Calculated properties

Formula, Symmetry, Functional, a-axis lattice constant [angstrom], Lattice parameter b [angstrom], Lattice parameter c [angstrom], measured
dilanthanum trisulfide, Pnma, revTPSS, 7.581, 4.157, 15.830, "a = 7.66, b = 4.22, c = 15.95 Å (diffraction, on the paper's own axes)"